First-principles data

| Formula | Symmetry | Case | Functional | Calculated band gap [eV] | observed |
|---|---|---|---|---|---|
| Al1 Ga1 In4 P4 Sb2 | P1 | - | r²SCAN+SOC | 0.5 | - |
| Ga4 Ir1 La2 Pd1 | Amm2 | - | HSE12+SOC | 0.0 | - |
| YInN2 | I41/amd | on the lattice of ScInN2 | MVS | 2.6 | - |
| In2 La1 Mg1 Zn1 | I4mm | - | DFT-HSE06 | 0.0 | - |
| Ag1 Cu1 In2 | Amm2 | - | HSEsol | 0.0 | - |
| Mg1 S4 Se1 Zn4 | R3m | +1% biaxial strain in the (0001) plane | DFT-HSE06 | 2.8 | - |
| Ag2 As3 Cu1 Sr3 | R32 | at 2 GPa | DFT-HSE06 | 0.0 | - |
| Cu3 Mg5 | Cmmm | - | DFT-r2SCAN | 0.0 | - |
| In3Ga4P6As | R3m | +1.5% biaxial strain in the (0001) plane | DFT-PBEsol | 0.6 | - |
| Au3 Ta1 Te4 | P-43m | on the lattice of Ag3TaTe4 | CAM-B3LYP | 4.0 | - |
| Cd2 Hg3 S1 Se1 Te3 | Cm | - | DFT (LDA) | 0.0 | - |
| AgCu2PS4 | I-42m | - | r²SCAN+D4 | 1.7 | - |
| Al1 Nb1 Ni1 Ru1 | P4mm | - | DFT-r2SCAN | 0.0 | - |
| Nb1 Ta2 V3 | R-3m | - | HSE12s | 0.0 | - |
| Hf5CN4 | I4/m | at 6 GPa | DFT-HSE06 | 0.0 | - |
| lead diselenide (PbSe2) | Pnnm | - | DFT-HSE06 | 0.9 | - |
| wakefieldite (yttrium vanadate) | - | - | PBEsol+U | 3.0 | optical gap = 3.7 eV (powder, 295 K, inflection point of the photoluminescence excitation edge) |
| Co3 Mo1 Ru3 Ta1 | P4mm | - | DFT-PBEsol | 0.0 | - |
| Pd2 Re1 Ti3 | P4/mmm | on the lattice of Ti3ReNi2 | DFT-HSE06 | 0.0 | - |
| K2CdSnS4 | I-42m | - | SCAN0 | 4.2 | K2CdSnS4 (monoclinic): band gap = 2.2 eV |
| InGa2N2As | Cm | - | WC | 0.0 | - |
| Co1 Ir1 Nb10 | C2/m | - | HSE12s | 0.0 | - |
| Ru2 Si1 | Fm-3m | at 12 GPa | MS1 | 0.0 | - |
| Ag1 Ga1 Mg2 Te4 | I-42m | - | GW (G0W0 from r²SCAN) | 2.5 | - |
| K2TlVSe4 | I-42m | - | DD-PBE0 | 2.5 | - |
| Hf1 Ni2 Si2 | I4/mmm | - | N12 | 0.0 | - |
| Sc1 Ta2 Zn6 | P6/mmm | - | DFT (LDA) | 0.0 | - |
| Ba6In4AsP7 | P1 | - | DD-r²SCANH | 2.0 | - |
| InAlSb2 | P3m1 | +3% biaxial strain in the (11-20) plane | DFT (LDA) | 0.0 | - |
| kotulskite (PdTe) | P63/mmc | -0.75% uniaxial strain along [0001] | v2-sregTM | 0.0 | unstrained PdTe (NiAs type, P63/mmc): band gap = 0 eV (a metal, no gap) |
| Y2ZnAl | Immm | - | DFT-HSE06 | 0.0 | - |
| Ga3 Mg2 Si1 Y6 | I4mm | -2.4% biaxial strain in the (001) plane | v2-sregTM | 0.0 | - |